DFT results

## orthorhombic CaIn2O4 (Pnma, #62)
DFT-r2SCAN results
√⟨u²⟩ per Cartesian component for Ca at 0 K: 0.048 Å
√⟨u²⟩ per Cartesian component for In at 0 K: 0.032 Å
√⟨u²⟩ per Cartesian component for O at 0 K: 0.056 Å

## tetragonal LaRhC2 (P41, #76), electrons as charge carriers
HSE06 + SOC results
S (900 K, doping 1e+18 cm⁻³): 41 μV/K
S (900 K, doping 1e+19 cm⁻³): 29 μV/K
S (900 K, doping 1e+20 cm⁻³): -84 μV/K
S (900 K, doping 1e+21 cm⁻³): -143 μV/K

## tetragonal YTaO4 (I41/a, #88), mobile holes (h⁺)
r2SCAN + SOC results
S (300 K, doping 1e+18 cm⁻³): 732 μV/K
S (300 K, doping 1e+19 cm⁻³): 534 μV/K
S (300 K, doping 1e+20 cm⁻³): 339 μV/K
S (300 K, doping 1e+21 cm⁻³): 159 μV/K

## orthorhombic Ag2NiFeF7 (Imma, #74)
r2SCAN+U and HSE06 results
highest infrared-active longitudinal optical mode frequency: 585 1/cm

## rhombohedral MgCdS2 (R3m, #160)
DFT-r2SCAN results
ε(0): 7.5

## orthorhombic OsB2
DFT-r2SCAN results
upper limit of the phonon spectrum: 860 1/cm
mean phonon frequency: 471 1/cm
equivalent Debye temperature for the first phonon frequency moment: 903 K
largest phonon DOS gap: 204 1/cm
E_ZPE: 87.5 meV atom⁻¹
specific isochoric heat capacity cv at T = 298 K: 0.228 J g⁻¹ K⁻¹
measured: Debye temperature = 539 K (orthorhombic OsB2 type, calorimetric, heat capacity)

## orthorhombic Ba2CdAs2 (Cmc21, #36), electrons as charge carriers
r2SCAN + SOC results
remark: The undoped crystal's own electrons and holes change the coefficient by 10 μV/K or more up to 10¹⁸ per cm³ at 900 K, and the second set's often at heavier doping and lower temperature too. Those values hang on the gap, and on giving electrons and holes the same relaxation time. r2SCAN usually makes a gap too narrow. HSE06 gives these bands a gap of 1.03 eV
S (900 K, doping 1e+18 cm⁻³): -423 μV/K
S (900 K, doping 1e+19 cm⁻³): -262 μV/K
S (900 K, doping 1e+20 cm⁻³): -128 μV/K

## Nd4FeOS6 (P63mc)
r2SCAN and HSE06 results
remark: signs depend on the cell's orientation
piezoelectric polarisation per unit strain, e15: -0.45 C/m2
piezoelectric polarisation per unit strain, e31: -0.14 C/m2
piezoelectric polarisation per unit strain, e33: -0.44 C/m2

## CaFe2O4-type SrSc2O4, at a temperature of 300 K
DFT-r2SCAN results
frequency at 50% cumulative lattice thermal conductivity: 85 1/cm
frequency at 90% cumulative lattice thermal conductivity: 233 1/cm

## orthorhombic Ca3In2As4 (Pnnm, #58)
r2SCAN+rVV10 results
Ca a-axis RMS displacement at 298 K: 0.132 Å
square root of the b-axis mean-square displacement of Ca at 298 K: 0.100 Å
rms displacement of Ca along c at 298 K: 0.097 Å
In a-axis RMS displacement at 298 K: 0.101 Å
square root of the b-axis mean-square displacement of In at 298 K: 0.092 Å
rms displacement of In along c at 298 K: 0.096 Å

## cubic Cd3ZnSe4 (P-43m, #215)
r2SCAN+rVV10 results
mean onsite force constant of the cadmium atoms: 92 N/m
mean onsite force constant of the zinc atoms: 90 N/m
mean onsite force constant of the selenium atoms: 124 N/m

## defect chalcopyrite CdGa2Te4, mobile holes (h⁺)
r2SCAN + SOC results
S (600 K, doping 1e+18 cm⁻³): 562 μV/K
S (600 K, doping 1e+19 cm⁻³): 369 μV/K
S (600 K, doping 1e+20 cm⁻³): 201 μV/K
S (600 K, doping 1e+21 cm⁻³): 76 μV/K

## hexagonal InNbS2 (P-6m2, #187)
DFT-r2SCAN results
dNN(Nb–S): 2.49 Å
dNN(In–S): 3.21 Å

## Li2CdSiO4 (Pmn21)
DFT-r2SCAN results
largest component of the Pockels tensor: 1.30 pm/V
maximum electro-optic figure of merit n³r: 7.06 pm/V
max. EO figure of merit n³r/εr (εr parallel to the field): 0.95 pm/V

## triclinic KC3O5N4H (P-1, #2), mobile holes (h⁺)
HSE06 + SOC results
remark: The holes are so heavy that they may hop rather than move in bands, which the calculation assumes
S (600 K, doping 1e+18 cm⁻³): 820 μV/K
S (600 K, doping 1e+19 cm⁻³): 622 μV/K
S (600 K, doping 1e+20 cm⁻³): 424 μV/K
S (600 K, doping 1e+21 cm⁻³): 224 μV/K

## tetragonal BaLa2PtO5 (P4/mbm, #127)
DFT-HSE06 results
ε∞: 4.82
refractive index: 2.20
refractive index anisotropy (Δn): 0.059
sub-bandgap reflectance: 0.140
clamped-ion polarisability: 19.0 Å³ per formula unit